Computed values

KSbS2 (space group #15) was studied in DFT-HSE06, where its computed E_g (direct) equals 2.25 eV. Measurements on it find a band gap of 1.67 eV (polycrystal, 300 K, database entry flagged as not calculated).
Within DFT-r2SCAN, ZrO2 (space group Pca21) is found to have a static relative permittivity of 25.8. When ZrO2 (phase not stated) is measured, the static permittivity is 25.
NaCuSe (space group #129) was studied in r2SCAN+rVV10, where its enthalpy of formation equals -0.71 eV per atom.
cubic RbMnCl3 was studied in DFT-HSE06, where its volume per atom equals 26.1 Å³ per atom.
NaInO2 (space group #122) was studied in DFT-PBE, where its ρ_calc equals 4.28 g/cm^3, its energy relative to competing phases equals 110 meV/atom and its cohesive energy (E_coh) equals 3.92 eV per atom.
LiMnNbTe4 (space group I-4) was studied in DFT-r2SCAN, where its enthalpy of formation equals -0.49 eV per atom.
Within DFT-HSE06, Cs2Zn3Se4 (space group #72) is found to have a computed E_g (direct) of 3.22 eV, a ρ_calc of 4.87 g/cm^3 and an energy relative to competing phases of -30 meV/atom.
Within DFT-r2SCAN, U3AsN4 (space group #166) is found to have an energy released on reaction with ice of 1.18 eV per molecule.